formula & symmetry & system & method & remark & result & expt. \\
\hline
molybdenum borocarbide & Cmcm, No. 63 & - & revPBE+D3 & - & a-axis length 3.067 angstrom; length of lattice vector b 17.254 angstrom; lattice parameter c 3.033 angstrom & - \\
spinel cadmium ferrite & - & - & r²SCAN+D3 & - & Fe spin moment 3.90 Bohr magnetons & - \\
tricalcium tungstate & P2$_{1}$/c, No. 14 & - & SCAN & - & E$_{form}$ -3.1 eV per atom & formation enthalpy -2933 kJ/mol (298 K) \\
GaBr3 & P21/c & - & DFT-HSE06 & - & a-axis length 9.505 angstrom; length of lattice vector b 6.401 angstrom; lattice parameter c 11.868 angstrom; angle β between lattice vectors a and c 108.34 deg & - \\
potassium trihydrogen selenite & Pbcn, No. 60 & at the r2SCAN+rVV10 geometry & DD-RSH-CAM with spin-orbit coupling & - & theoretical band gap E$_{g}$ 8.3 eV & optical gap 4.88 eV (single crystal, 293 K, optical absorption edge) \\
rock salt barium selenide & Fm$\bar{3}$m, No. 225 & - & PBE0 & of the electrons alone, at long wavelengths & real part of the refractive index 2.15; linear birefringence 0.000 & refractive index 2.23 (at 675 nm) \\
rock salt strontium telluride & - & - & AM05 & - & isotropic shear modulus 21.1 GPa; E (polycrystalline average) 52.2 GPa; isotropic Poisson ratio ν 0.241; elastic modulus C$_{11}$ 79.7 GPa; elastic modulus C$_{12}$ 10.5 GPa; elastic modulus C$_{13}$ 10.5 GPa & - \\
BrInSb$_{2}$Se$_{4}$ & C2/m, No. 12 & at the r2SCAN+rVV10 geometry & LC-ωPBE & - & theoretical band gap E$_{g}$ 5.6 eV & band gap 1.35 eV (UV-vis diffuse reflectance) \\
terbium iron garnet (Tb$_{3}$Fe$_{5}$O$_{12}$) & - & - & RPBE & 4f moments left out & Fe spin moment 3.63 Bohr magnetons & - \\
AlO(OH) & Pmn21 & - & revPBE & - & volume 7 Å³/atom & volume 7.05 Å³/atom (diffraction) \\
cubic barium zirconate & - & - & B3LYP & - & isotropic shear modulus 96.8 GPa; E (polycrystalline average) 241 GPa; isotropic Poisson ratio ν 0.243; elastic modulus C$_{11}$ 298 GPa; elastic modulus C$_{12}$ 85.1 GPa; elastic modulus C$_{13}$ 85.1 GPa & shear modulus 103 GPa, Young's modulus 240.5 GPa (polycrystal, 96% dense, 298 K), Poisson's ratio 0.237 (polycrystal, 96% dense, 298 K) \\
zinc-blende GaSb & F-43m & - & r²SCAN+rVV10 & - & highest Γ-point phonon frequency including LO-TO splitting 235 cm^-1; zone-center LO phonon frequency 235 cm^-1 & zone-centre LO phonon 29.4 meV (polycrystal, 300 K, infrared reflectivity) \\
Bi2CdS4 & C2/m & - & DFT-PBEsol & - & theoretical E$_{g}$ (direct) 1.36 eV & - \\
BiCsGeS$_{4}$ & P2$_{1}$/c, No. 14 & - & PBE0 & - & E$_{form}$ -0.7 eV per atom & - \\
monoclinic CaO$_{6}$Sr$_{2}$W & - & - & SCAN & - & E$_{form}$ -3.1 eV per atom & - \\
alpha-cesium chloride & - & - & LAK & - & bulk modulus B$_{0}$ 23 GPa & bulk modulus 17.3 GPa (CsCl structure, 300 K) \\
barium zinc tungstate & Fm$\bar{3}$m, No. 225 & at the r2SCAN geometry & G0W0@HSE06 & - & theoretical E$_{g}$ (direct) 5.17 eV & - \\
titanium(III) oxychloride & Pmmn, No. 59 & - & optB88-vdW & - & elastic modulus C$_{33}$ 32.3 GPa; elastic modulus C$_{44}$ 16.9 GPa; elastic modulus C$_{66}$ 43.6 GPa & - \\
orthorhombic yttrium fluoride & Pnma, No. 62 & - & DFT-r2SCAN & - & a-axis length 6.378 angstrom; length of lattice vector b 6.862 angstrom; lattice parameter c 4.375 angstrom & a = 6.367, b = 6.858, c = 4.393 Å (orthorhombic beta-YF3 type, 293 K, Pnma setting, X-ray diffraction, on the paper's own axes) \\
AlNiY & P$\bar{6}$2m, No. 189 & - & PBE0 & - & volume 18 Å³/atom & - \\
EuK$_{2}$Se$_{5}$Si & P2$_{1}$/c, No. 14 & - & RPBE & - & Eu spin moment 6.85 Bohr magnetons & - \\
erbium orthoferrite & Pnma, No. 62 & - & revPBE & - & static relative permittivity 54 & - \\
Nowotny–Juza lithium zinc phosphide & - & - & SCAN & - & E$_{form}$ -0.6 eV per atom & - \\
NiSO4·H2O & C2/c & - & PBE+U, Reuss's bound, as under hydrostatic pressure & - & bulk modulus B$_{0}$ 54 GPa & bulk modulus 63.4 GPa (single crystal, single-crystal XRD in a diamond-anvil cell to 2.3 GPa) \\
bismuth oxyiodate & Pca2$_{1}$, No. 29 & - & DFT-PBE & - & volume 16 Å³/atom & volume 14.96 Å³/atom (296 K, diffraction) \\
tetragonal AuBr$_{3}$Cs perovskite & - & - & revPBE+D3 & - & theoretical band gap E$_{g}$ 0.5 eV & optical gap 1.6 eV (distorted perovskite, optical reflectivity) \\
cadmium silicon phosphide chalcopyrite & - & - & optB88-vdW & - & volume 22 Å³/atom & - \\
akermanite dicalcium magnesium disilicate & - & - & revTPSS & - & isotropic shear modulus 36.9 GPa; E (polycrystalline average) 97.3 GPa; isotropic Poisson ratio ν 0.320; elastic modulus C$_{11}$ 146 GPa; elastic modulus C$_{12}$ 84.3 GPa; elastic modulus C$_{13}$ 50.4 GPa & C11 175 GPa (295 K, piezoelectric resonance), C13 66 GPa (295 K, piezoelectric resonance) \\
iron trigallide & P4$_{2}$/mnm, No. 136 & - & r²SCAN+D3 & - & speed of sound for longitudinal waves 5.61 km/s; shear wave velocity 3.29 km/s; Θ$_{D}$ 435 K & Debye temperature 382 K (single crystal, calorimetric, T^3 term of heat capacity below 3 K) \\
hcp Tm & P63/mmc & - & revPBE & - & isotropic shear modulus 29.4 GPa; E (polycrystalline average) 71.7 GPa; isotropic Poisson ratio ν 0.222; elastic modulus C$_{11}$ 83.2 GPa; elastic modulus C$_{12}$ 26.4 GPa; elastic modulus C$_{13}$ 20.4 GPa & shear modulus 30.5 GPa (hcp, 300 K), Young's modulus 75 GPa, Poisson's ratio 0.217 (hcp), C11 92.5 GPa (ultrasonic velocities at room temperature), C12 33.5 GPa (ultrasonic velocities at room temperature) \\
barium hydride & Pnma, No. 62 & - & revTPSS & - & E$_{form}$ -0.6 eV per atom & formation enthalpy -40.9 kcal/mol (distorted PbCl2 type) \\
YAG (YAG) & - & - & DFT-HSE06 & - & E$_{form}$ -3.4 eV per atom & formation enthalpy -7177 kJ/mol (298 K, calorimetry) \\